Simulation summary

MS2 predicts that VNi7Ge2 (space group I4/mmm) (at 4 GPa) has a density of states N(E) averaged over approximately EF ± 0.2 eV of 0.442 states/eV per atom. DFT-PBEsol predicts that Bi2Lu2Cs2S (space group I4/mmm) has an E_f of -1.0 eV/atom. HSEsol predicts that ordered PbSe0.5Te0.5 (space group Pmn21) has a calculated minimum direct energy gap of 0.822 eV. Experimentally, PbSe0.5Te0.5 (alloy, Fm-3m) has a band gap of 0.3 eV (300 K, optical gap). PET-MAD-S 1.6 (machine-learned potential) predicts that K4Cd4As2BiSb (space group I4mm) has a K0 of 25 GPa. DFT-r2SCAN predicts that Cu2In (space group I4/mmm) has a volumetric mass density of 9.059 g/cm3, a mean nearest-neighbor separation of 2.605 Å, a lattice parameter a of 3.191 Å, a lattice constant c of 8.711 Å and a minimum distance from Cu to any other atom of 2.532 Å. DFT-r2SCAN gives CuCo2Ca2 (space group Immm) (remark: doubtful: the cell isn't fully relaxed) an E_f of 0.1 eV/atom. vdW-DF-C09 gives CaAg2Ge (space group Fm-3m) a lowest optical phonon frequency at Γ (imaginary shown as negative) of 92.39 1/cm. DD-r2SCANH gives gamma-tellurium dioxide (space group P212121) (+6.75% shear deformation between [010] and [100]) a calculated bandgap energy of 4.9 eV. Experiment gives unstrained TeO2 (α, P41212) an optical gap of 3.75 eV. EAM (force field) gives Ti3Co2Au3 (space group P-62m) (at 4 GPa) an atomic volume of 16 Å^3/atom. revTPSS predicts that AgNiB2F8 (space group P-3m1) (remark: doubtful: the average over energy may be far from the value at the Fermi level itself, and can even change the other way) has a density of states N(E) averaged over approximately EF ± 0.4 eV of 0.297 states/eV per atom. HSE06+D3(BJ) gives S (space group P-1) (at 1 GPa) a calculated bandgap energy of 3.2 eV. Experiment gives S (Fddd) at ambient pressure a band gap of 2.65 eV (298 K). DFT-PBEsol predicts that Ni2RhW (space group P4/mmm) has a Debye temperature from elastic wave velocities of 376.1 K. DFT-r2SCAN gives ZnCd5MgTe7 (space group R3m) (+2% axial strain in the [11-20] direction) a hole effective mass (harmonic mean over directions) of 0.281 m₀, an E(ε) − E(0) of 1.604 meV/atom and a uniaxial stress (tension positive) of 0.797 GPa. DFT (LDA) predicts that NbFe4Rh (space group F-43m) (spins parallel) has a density of states N(E) averaged over approximately EF ± 0.2 eV of 1.239 states/eV per atom, an electron spin polarization in an energy window around EF of 2.32 % and a largest atomic spin magnetic moment of 1.502 μB. DFT-PBEsol predicts that Pb2Cd2Se3Te (space group P3m1) has a calculated minimum direct energy gap of 0.712 eV. DFT-r2SCAN gives Ga2Pt4ScMg (space group Amm2) (keeping the MgScPt4Si2 lattice) a calculated bandgap energy of 0.0 eV.